crystal & space group & system & method & remark & result & measured \\
\hline
CaMg2PAs & P3m1 & - & PBEsol & without LO-TO splitting & highest-frequency Γ mode without LO–TO splitting 309 cm⁻¹ & - \\
FeCo3Sn8 & P422 & - & PET-OMat-S (machine-learned potential) & - & incompressibility 83 GPa & - \\
MgSc2HfN4 & P2/m & +1% uniaxial deformation along [100] & r2SCAN & - & E_strained − E_unstrained 1.388 meV/atom; uniaxial tensile stress (negative in compression) 3.921 GPa & - \\
beta-BeO & - & +4.5% uniaxial deformation along [100] & r2SCAN & - & wavenumber of the lowest-lying optical phonon at the Brillouin zone centre (negative if imaginary) 204.1 cm⁻¹; ⟨ε∞⟩ 2.885; polarization-averaged long-wavelength refractive index 1.699 & unstrained BeO (P63mc): electronic permittivity = 2.95 (square of refractive index); unstrained BeO (hexagonal, P63mc): refractive index = 1.719 (293 K) \\
N2H8AtCl & F-43m & - & r2SCAN & - & electron band mass 0.31 m_e & - \\
ordered InP0.4As0.6 & I-4m2 & cell parameters taken from In5P2Sb3 & MACE-MPA-0 (machine-learned potential) & - & wavenumber of the lowest-lying optical phonon at the Brillouin zone centre (negative if imaginary) 45.46 cm⁻¹ & - \\
LiRh2Ga & Fm-3m & - & r2SCAN & without LO-TO splitting & highest-frequency Γ mode without LO–TO splitting 442 cm⁻¹ & - \\
Pt5Pb & Cmmm & - & r2SCAN & - & mean atomic volume 17 Å³/atom & - \\
Fe3PtNi2 & Cmmm & - & HSE06 & - & density of electronic states g(E) within roughly 0.2 eV on either side of the Fermi level 0.387 states/eV per atom; spin polarization near the Fermi level -52.36 %; highest spin magnetic moment among all atomic sites 3.425 μ_B & - \\
rock-salt TiN & Fm-3m & -1% biaxial strain in the (111) plane & r2SCAN & without LO-TO splitting & highest-frequency Γ mode without LO–TO splitting 539 cm⁻¹ & - \\
Ge3Sn & C2/m & - & r2SCAN & - & average nearest-neighbor distance at the 4-coordinate Sn site 2.638 Å & - \\
Ag2ScBO4 & I-4 & +2.4% shear, axes [100] and [001] & r2SCAN & - & static dielectric constant κ 10 & - \\
Rb2MoF4Br2 & I4/mmm & - & r²SCAN+rVV10 & - & highest spin magnetic moment among all atomic sites 1.196 μ_B & - \\
TiCoSb & P4/nmm & - & HISS+SOC & without LO-TO splitting & highest-frequency Γ mode without LO–TO splitting 288 cm⁻¹ & TiCoSb (half-Heusler, F-43m): highest zone-centre phonon = 264 cm⁻¹ (300 K, Raman spectroscopy) \\
Sc2ZrN3 & Immm & -1% uniaxial strain along [010] & PBEsol & - & mean atomic volume 11 Å³/atom & - \\
Ti3VC2Si2 & Pm & - & r2SCAN & - & λep 0.471; conduction-electron mean free path at 300 K 4.918 nm & - \\
TaRh2 & Cmmm & +0.8% biaxial strain in the (001) plane & HSE06 & - & computed E_gap 0.0 eV & - \\
Ni2Si & Fm-3m & - & r²SCAN+rVV10 & - & density of electronic states g(E) within roughly 0.2 eV on either side of the Fermi level 0.660 states/eV per atom; Fermi velocity averaged over the Fermi surface 4.382 10⁵ m/s & - \\
ordered In0.6Ga0.2Al0.2Sb & Imm2 & - & r2SCAN & - & hole effective mass (harmonic mean over directions) 0.062 m_e & - \\
AlB2-type YSi2 & - & - & PET-OMat-S (machine-learned potential) & without LO-TO splitting & highest-frequency Γ mode without LO–TO splitting 374 cm⁻¹ & - \\
ordered ZrTe0.25Se1.75 & P3m1 & - & rVV10 & - & formation energy per atom -1.3 eV/atom & - \\
Nb2Ge & P4/nmm & - & PBEsol & doubtful: the cell is unstable against strain in DFT & elastic stiffness constant C11 199.9 GPa; elastic stiffness constant C12 239.7 GPa; elastic stiffness constant C13 105.7 GPa; elastic stiffness constant C33 370.7 GPa; elastic stiffness constant C44 64.34 GPa & - \\
stannite ZnAg2SnTe4 & - & - & MACE-MPA-0 (machine-learned potential) & - & elastic stiffness constant C44 15.00 GPa; ν (Hill average) 0.365; longitudinal acoustic velocity (polycrystalline average) 2.951 km/s; S-wave velocity of the polycrystalline material 1.361 km/s; elastic Debye temperature θD 142.0 K & - \\
ordered Ga0.8Al0.2As & Imm2 & - & PBEsol & doubtful & ⟨ε∞⟩ 12.90; orientation-averaged phonon thermal conductivity at 300 K 27.05 W/(m K); isotropic average of the lattice thermal conductivity tensor at 300 K in the absence of isotopic disorder 27.40 W/(m K); polarization-averaged long-wavelength refractive index 3.592 & - \\